Computed values

Task: estimate the GGA-PBE result for CuAu-I ordered In0.5Ga0.5As [P-4m2] (biaxially strained by +0.75% in the (001) plane) (remark: without LO-TO splitting).
Answer: ω_max(Γ) 220 1/cm

Q: What does GGA-PBE give for Bi-IV [Cmce]?
A: The near-Fermi-level density of states (DOS, window half-width ≈ 0.2 eV) is 0.557 states/eV per atom and the energy relative to the R-3m phase is 75.80 meV per atom.

Q: What does HSE06@PBE give for a sheet of In3GaSe3S (+1.2% biaxial strain in its plane) (remark: doubtful)?
A: The CBM depth below vacuum is 4.33 eV.

Q: What does MACE-MPA-0 (machine-learned potential) give for thiospinel CuFeCr4S8 (remark: not the ground state)?
A: The volume per atom is 17.4 Å³ per atom.
Experiment gives it a volume of 17.36 Å³/atom (diffraction).

Task: estimate the r²SCAN result for NaPd4Sb2 [R-3m].
Answer: ρ 8.243 g/cm³, mean nearest-neighbor separation 2.713 Å, cell parameter a 4.523 Å, c 23.61 Å and mean radius of the first coordination shell around the palladium site 2.785 Å

Q: What does PBE0@PBE give for a sheet of In6Se5S (+1% biaxial strain in its plane)?
A: The computed energy band gap is 2.72 eV.

Task: estimate the PET-OMat-S (machine-learned potential) result for ScZnGe [P-62m].
Answer: volume per atom 17.8 Å³ per atom

Q: What does r²SCAN give for Ta3Mn3Sb2 [Pmm2] (biaxially strained by +2.4% in the (010) plane)?
A: The computed energy band gap is 0.00 eV.

Task: estimate the HSE03 result for a freestanding sheet of SnBiInSe4.
Answer: computed minimum direct band gap 1.274 eV

Q: What does rVV10 give for face-centered cubic Cu (remark: doubtful)?
A: The compression modulus is 141 GPa.
In the lab, it shows a bulk modulus of 137 GPa (fcc, 298 K).

Task: estimate the GGA-PBE result for a freestanding sheet of MoSe2 (keeping the MoS2 lattice).
Answer: CBM depth below vacuum 3.79 eV

Q: What does GGA-PBEsol give for Sr2Hg4TlIn [R-3m] (uniaxial strain ε = -2.4% along [0001])?
A: The average lateral strain is 0.862 %.

Task: estimate the SevenNet-l3i5+D3(BJ) (machine-learned potential) result for HfSnS2Se2 [P3m1] (uniaxial strain ε = -0.75% along [11-20]).
Answer: volume per atom 23.8 Å³ per atom

Q: What does PBE+D3(BJ) give for Ba2AuInCl8 [P4mm] (at 2 GPa)?
A: The volume change is -11.33 %.

Task: estimate the GGA-PBEsol result for InAl2AsSb2 [Cm].
Answer: lowest zone-center optical phonon frequency (negative if imaginary) 47.91 1/cm

Q: What does PET-OMat-S (machine-learned potential) give for zinc-blende GaSb [F-43m] (-0.8% uniaxial strain along [001])?
A: The volume per atom is 29.9 Å³ per atom.

Task: estimate the LAK result for Ca2AuN [Fm-3m].
Answer: me* 0.19 m0

Task: estimate the RPBE result for AlN [P63/mmc] (starting from the P63/mmc structure).
Answer: total energy per atom referenced to the wurtzite (B4) structure 719.5 meV per atom

Task: estimate the GGA-PBE result for tetragonal WO3 [P4/ncc].
Answer: volume per atom 14.2 Å³ per atom
When WO3 (P4/ncc) is measured, the volume is 13.74 Å³/atom (diffraction).

Q: What does vdW-DF-cx give for ordered Mg0.5Zn0.5Se [P3m1] (biaxially strained by +1.6% in the (0001) plane)?
A: The lowest zone-center optical phonon frequency (negative if imaginary) is 44.21 1/cm.

Q: What does MACE-MPA-0 (machine-learned potential) give for BaPd2Bi2 [P4/mmm] (remark: doubtful: it relaxed to a cell whose proportions differ from the given one's by over 8%)?
A: The formation energy per atom is -0.54 eV per atom.

Q: What does r²SCAN give for Li2Ga [Cmcm] (biaxially strained by +1% in the (010) plane) (remark: doubtful)?
A: The volume per atom is 15.3 Å³ per atom.
Measurements on unstrained Li2Ga (Cmcm) find a volume of 15.83 Å³/atom (diffraction).

Q: What does LDA give for hexagonal Mg2Ni (biaxially strained by +2.4% in the (10-10) plane)?
A: The computed energy band gap is 0.00 eV.

Task: estimate the PET-OMat-S+D3(BJ) (machine-learned potential) result for LiCuS [P63/mmc] (biaxially strained by +1% in the (0001) plane).
Answer: volume per atom 13.7 Å³ per atom

Q: What does SevenNet-l3i5 (machine-learned potential) give for ordered EuSe0.5Te0.5 [R-3m]?
A: The volume per atom is 32.4 Å³ per atom.

Task: estimate the HSE06 result for Ba2CaSn3O9 [P-3m1] (keeping the Ba2CaTi3O9 lattice).
Answer: computed energy band gap 4.42 eV

Task: estimate the r²SCAN result for NiAs-type NiTe [P63/mmc] (uniaxially strained by -3% along [0001], zero transverse strain).
Answer: near-Fermi-level density of states (DOS, window half-width ≈ 0.2 eV) 0.566 states/eV per atom

Q: What does GGA-PBEsol give for ordered Zn0.25Cd0.75S [Cm] (uniaxially strained by +3% along [001], zero transverse strain)?
A: The strain energy per atom is 5.480 meV per atom and the σ (uniaxial, tension positive) is 2.712 GPa.

Q: What does LDA give for NbWCN [Pmm2] ([001], [010] shear strain component = +2.25%)?
A: The computed energy band gap is 0.00 eV.

Task: estimate the HSE06@PBE result for HfPt2S6 [C2/m].
Answer: computed energy band gap 1.50 eV

Task: estimate the HSE06@PBE result for PbAl2ZrO6 [P4/mmm].
Answer: computed minimum direct band gap 4.078 eV

Task: estimate the LDA result for ordered ReSe1.5Te0.5 [Pmn21] (remark: doubtful: it includes the strain energy of another functional's geometry).
Answer: formation energy per atom 0.07 eV per atom